Computed values

zirconium cobalt hydride in Cmcm, no. 63 by PBE → cell volume per atom 7.9 A^3/atom
Zr3Te4I4 in P3m1, no. 156 by r2SCAN+D4 → theoretical offset of the lowest direct gap above the band gap Eg in a free-standing single layer 0.00 eV, IP of the freestanding monolayer 5.50 eV, work function difference ΔΦ between the two faces of a free-standing layer 0.24 eV, theoretical bandgap difference ΔEg (isolated layer minus bulk crystal) 0.06 eV, net magnetic moment per unit area of a freestanding monolayer 0 μB per nm²
AlV2S4 in I-4m2, no. 119 by r2SCAN → spin polarisation of the current along its most favourable direction 0.0 %, largest altermagnetic band splitting 0.00 eV, mean altermagnetic band splitting 0.000 eV, energy of the lowest non-altermagnetic order relative to the lowest altermagnetic order -7.5 meV per magnetic atom
GaSiI3 in P2_1/m, no. 11 by r2SCAN+rVV10 → calculated density 4.45 g/cm^3, cohesive energy 2.79 eV atom⁻¹
manganese(III) oxide in C2/c, no. 15 by r2SCAN → cell volume per atom 10.2 A^3/atom; vs lab value: Mn2O3 (Ia-3): volume = 10.44 Å³/atom (diffraction)
Rb4Pt3Sb2 in P-3m1, no. 164 by r2SCAN+rVV10 → calculated density 6.99 g/cm^3, cohesive energy 3.45 eV atom⁻¹, D(EF) 0.24 per eV per atom
RbCuGe2S5 in P222_1, no. 17 by r2SCAN+rVV10 → total magnetic moment per atom 0.00 μ_B/atom
Ni(OH)2 in Cm by r2SCAN+rVV10 → cell volume per atom 7.3 A^3/atom; vs lab value: Ni(OH)2 (P-3m1): volume = 7.80 Å³/atom (293 K, diffraction)
KNiF4 in P21/c by r2SCAN+rVV10 → cell volume per atom 12.9 A^3/atom
SrCuN in Pmmm, no. 47 by r2SCAN → total magnetic moment per atom 0.00 μ_B/atom
BaZn(BO3)F in P-6, no. 174 by HSE06 → cell volume per atom 13.7 A^3/atom; vs lab value: volume = 13.59 Å³/atom (diffraction)
RbKLiAlF6 in F-43m, no. 216 by G0W0 with the Bethe-Salpeter equation (from r2SCAN) → theoretical optical gap E_opt from G_0W_0 plus the Bethe-Salpeter equation 11.31 eV, lowest direct excitonic transition energy from G₀W₀ and the Bethe–Salpeter equation 11.31 eV, theoretical exciton binding energy Eb accounted for in the optical band gap 1.49 eV